{"formula": "AgAl7", "sg": "Cmmm", "xc": "PBEsol", "volume per atom [Å^3/atom]": 16.3}
{"formula": "tetragonal Ni2CuAl", "sg": "P4/mmm", "xc": "EAM (force field)", "remark": "doubtful: it relaxed to a cell whose proportions differ from the given one's by over 8%", "volume per atom [Å^3/atom]": 12.5}
{"formula": "tetragonal nickel monoboride (NiB)", "sg": "I41/amd", "xc": "r2SCAN", "volume per atom [Å^3/atom]": 7.9, "expt.": "NiB (Cmcm): volume 8.02 Å³/atom (diffraction)"}
{"formula": "K2HOCl", "sg": "P21/m", "case": "-1% uniaxial strain along [001]", "xc": "PBEsol", "volume per atom [Å^3/atom]": 20.4}
{"formula": "RbYS2", "sg": "P63/mmc", "xc": "WC", "volume per atom [Å^3/atom]": 26.5, "expt.": "RbYS2 (R-3m): volume 26.95 Å³/atom (302 K, diffraction)"}
{"formula": "trigonal HfTi2S6", "sg": "P-31m", "case": "under biaxial strain of -0.5% in the (0001) plane", "xc": "vdW-DF-cx", "volume per atom [Å^3/atom]": 19.5}
{"formula": "rhombohedral VSn2S3Se3", "sg": "R3", "xc": "r²SCAN+D3(BJ)", "volume per atom [Å^3/atom]": 23.1}
{"formula": "L12 FePt3", "case": "+3% [110] uniaxial strain", "xc": "MACE-MPA-0 (machine-learned potential)", "remark": "not the ground state", "volume per atom [Å^3/atom]": 15.1, "expt.": "unstrained FePt3 (Pm-3m): volume 14.42 Å³/atom (diffraction)"}
{"formula": "SnHfS4", "sg": "R3m", "xc": "r²SCAN+D3(BJ)", "volume per atom [Å^3/atom]": 22.4}
{"formula": "YC6", "sg": "R-3m", "xc": "PBEsol", "volume per atom [Å^3/atom]": 10.1}
{"formula": "monoclinic NaIBr2", "sg": "C2/m", "xc": "r2SCAN", "volume per atom [Å^3/atom]": 37.2}
{"formula": "monoclinic Ca5NbO6", "sg": "C2/m", "case": "-1.2% [100] uniaxial strain", "xc": "r2SCAN", "volume per atom [Å^3/atom]": 12.9}